Computed values

When Ba5In4Te4S7 [No. 44] is calculated with HSE06+D3, the mean atomic volume is 30.2 Å3/atom. Measurements on it find a volume of 31.43 Å³/atom (293 K, diffraction).